Calculated properties

HgZnSeTe in R3m, +2% uniaxial strain along [11-20], other dimensions held / Stillinger-Weber (force field) (remark: without LO-TO splitting) / highest optical phonon frequency at Γ: 286 cm^-1
MoSeTe, sheet, -1.5% biaxial strain in its plane / DFT-PBEsol / average nearest-neighbor distance: 2.585 angstrom / thickness between the outermost atoms: 3.947 angstrom / shortest Mo–neighbor distance in the first coordination shell: 2.489 angstrom / maximum distance from Mo to its first-shell neighbors: 2.780 angstrom
indium gallium phosphide (In$_{2}$GaP$_{3}$) in I$\bar{4}$m2, -2% biaxial strain in the (110) plane / DFT-PBEsol (remark: without LO-TO splitting) / highest optical phonon frequency at Γ: 347 cm^-1
lanthanum platinum silicide (LaPtSi) in I4$_{1}$md / DFT (LDA) / calculated bandgap energy: 0.00 eV [measured: band gap 0 eV (tI12, a metal, no gap)]
scandium manganese oxide (ScMnO$_{3}$) in P6$_{3}$cm / PBE+U / cell volume per atom: 11.4 Å^3/atom
Cd$_{3}$S$_{2}$Se in P$\bar{3}$m1, +1.5% biaxial strain in the (10-10) plane, other dimensions held / PBEsol+SOC / electronic DOS g(E$_{F}$): 0.097 states/eV per atom
tantalum niobium molybdenum carbide (Ta$_{2}$Nb$_{2}$MoC$_{5}$) in R$\bar{3}$m / PET-MAD-S 1.6 (machine-learned potential) / cell volume per atom: 11.1 Å^3/atom
aluminum gallium selenide (AlGa$_{5}$Se$_{6}$), two-dimensional crystal / DFT-PBEsol (remark: doubtful) / ionisation energy: 5.79 eV
hafnium platinum sulfide (HfPtS$_{4}$) in P2/m / rev-vdW-DF2 / formation energy per atom: -1.02 eV per atom
InSc$_{2}$BN$_{4}$ in Cm, +1.5% biaxial strain in the (010) plane, other dimensions held / RPBE (remark: doubtful: this method may have relaxed the cell to another structure than the given one) / calculated smallest direct gap: 0.959 eV
Pt in Fm-3m / DFT-PBEsol (remark: doubtful) / aggregate Young's modulus Y (VRH): 188.9 GPa / C$_{11}$: 360.0 GPa [measured: Young's modulus 172 GPa (in tension), C11 346.7 GPa (fcc, 298 K)]
Al$_{4}$P$_{2}$AsSb in Pmm2, -2% biaxial strain in the (010) plane / PET-OMat-S (machine-learned potential) / total energy per atom referenced to zero strain: 8.325 meV per atom / average in-plane stress (tensile positive): -2.866 GPa
lead titanium tin oxide (Pb$_{2}$TiSnO$_{6}$) in Pmm2 / DFT-r2SCAN / conduction-band effective mass: 0.37 m_0
orthorhombic FeS$_{2}$, -1% biaxial strain in the (001) plane / DFT-r2SCAN / harmonic mean of the directional hole effective masses: 0.773 m_0 / total energy per atom referenced to zero strain: 3.385 meV per atom / average in-plane stress (tensile positive): -3.896 GPa
indium scandium nitride (In$_{3}$ScN$_{4}$) in Pc / DFT-PBE / conduction-band effective mass: 0.16 m_0
hcp In / DFT-PBEsol (remark: doubtful: it includes the strain energy of another functional's geometry) / energy relative to the body-centred cubic (bcc) structure: -8.21 meV per atom
MgSnAs2 in P3m1 / DFT (LDA) / cell volume per atom: 26.9 Å^3/atom
iridium niobium sulfide (IrNbS$_{4}$), two-dimensional crystal, on the lattice of TaNbS4 / revPBE / conduction band minimum below the vacuum level: 4.77 eV
Cs2In2Br3F3 in R3m / DFT-PBEsol / harmonic mean of the directional hole effective masses: 1.242 m_0
barium lead zirconium oxide (BaPbZr$_{2}$O$_{6}$) in Pmm2 / SevenNet-l3i5 (machine-learned potential) / bulk modulus K: 125 GPa
Cs$_{3}$As$_{5}$O$_{9}$ in P31m / DFT-r2SCAN / harmonic mean of the directional hole effective masses: 1.939 m_0
MnZnS2 in Cm, +0.5% biaxial strain in the (001) plane / PET-OMat-S (machine-learned potential) / cell volume per atom: 21.3 Å^3/atom
magnesium zinc oxide (MgZnO$_{2}$) in P3m1 / PBE0 / calculated bandgap energy: 3.91 eV [measured: MgZnO2 (alloy, P63mc): band gap 4.5 eV (film)]
WMo in Pmmm, -4.5% biaxial strain in the (100) plane, other dimensions held / DFT-PBEsol / D(E) averaged from about 0.2 eV below to about 0.2 eV above E$_{F}$: 0.553 states/eV per atom / total energy per atom referenced to zero strain: 160.3 meV per atom / average in-plane stress (tensile positive): -40.18 GPa
lutetium cobalt boride (LuCo$_{4}$B) in P6/mmm / DFT (LDA) / D(E) averaged from about 0.4 eV below to about 0.4 eV above E$_{F}$: 1.199 states/eV per atom / spin polarization P close to the Fermi level: -41.03 % / maximum atom-resolved spin moment: 1.371 Bohr magnetons
InGa$_{3}$Sb$_{3}$As in P3m1 / DFT-r2SCAN / cell volume per atom: 28.7 Å^3/atom
lithium calcium phosphide (LiCaP) in P$\bar{6}$2m / DFT-PBEsol / lattice parameter a: 6.909 angstrom / cell parameter along the c axis: 4.108 angstrom / density: 2.288 g/cm3 / average nearest-neighbor distance: 2.738 angstrom / shortest Li–neighbor distance in the first coordination shell: 2.623 angstrom / maximum distance from Li to its first-shell neighbors: 3.258 angstrom
hexagonal GeSb4Te7 in P-3m1 / rev-vdW-DF2 / formation energy per atom: -0.13 eV per atom [measured: formation enthalpy -135.32 kJ/mol (layered tetradymite-like, 298 K, silver-saturated, extrapolated from 455-505 K, EMF of galvanic cells)]
Nb$_{4}$CrC$_{2}$N$_{3}$ in P$\bar{6}$m2 / PET-OMat-S (machine-learned potential) / cell volume per atom: 10.7 Å^3/atom
indium aluminum nitride (InAlN$_{2}$) in P3m1, +1.6% biaxial strain in the (0001) plane / DFT-PBEsol (remark: without LO-TO splitting) / highest optical phonon frequency at Γ: 692 cm^-1
SrSnO3 in P4/mbm, -1.5% biaxial strain in the (001) plane / rigid-ion Morse (force field) / cell volume per atom: 13.1 Å^3/atom [measured: unstrained SrSnO3 (Pnma): volume 13.07 Å³/atom (diffraction)]
YInOSe in R3m / DFT-PBEsol / density: 5.489 g/cm3 / average nearest-neighbor distance: 2.520 angstrom / lattice parameter a: 3.705 angstrom / cell parameter along the c axis: 22.80 angstrom / In-site bond length averaged over the 6 nearest neighbours: 3.270 angstrom